Calculated properties

CeSn3 in Pm-3m
functional: rVV10
remark: in its own antiferromagnetic order
net magnetization: 0.0 μB/atom

TeCl4 in C2/c
functional: MACE-MPA-0 (a learned potential that was trained on PBE), at its own relaxed structure and not DFT's
V/N: 37 Å³/atom
observed: volume = 29.59 Å³/atom (173 K, diffraction)

zinc-blende GaP
functional: MS2
unit-cell parameter a: 5.459 angstrom
observed: a = 5.45 Å (300 K)

zinc-blende BeSe in F-43m
functional: DFT (r2SCAN)
heat of formation: -0.9 eV/atom

A15 AlNb3
functional: OFR2
V/N: 17 Å³/atom

Ni5Pr in P6/mmm
functional: BLYP
unit-cell parameter a: 5.079 angstrom
unit-cell edge length c: 4.029 angstrom
observed: a = 4.948, c = 3.973 Å (CaCu5 type)

ThSi2 in P6/mmm
functional: DFT-PBE
V/N: 20 Å³/atom
observed: volume = 19.35 Å³/atom (diffraction)

bcc Ba
functional: optB86b-vdW
shear modulus (isotropic average): 6.17 GPa
E_iso: 15.2 GPa
aggregate Poisson's ratio: 0.233
elastic constant C11: 12.9 GPa
elastic constant C12: 7.8 GPa
elastic constant C13: 7.8 GPa
observed: shear modulus = 4.84 GPa, Young's modulus = 12.4 GPa (BCC, 298 K), Poisson's ratio = 0.28 (A2, 298 K), C11 = 12.6 GPa (single crystal), C12 = 8 GPa (single crystal)

Nowotny chimney-ladder Mn15Si26
functional: r²SCAN+D3
net magnetization: 0.0 μB/atom

HoPO4 in I41/amd
functional: B3LYP, Reuss's bound, as under hydrostatic pressure
B_0: 139 GPa
observed: bulk modulus = 152 GPa (zircon, single crystal, 300 K, high-pressure single-crystal XRD)

rock-salt CsF in Fm-3m
functional: DFT-PBE
heat of formation: -2.6 eV/atom
observed: formation enthalpy = -531 kJ/mol, or -2.75 eV/atom (298 K)

CdTbCsSe3 in Cmcm
functional: hybrid DFT (HSE06)
heat of formation: -1.6 eV/atom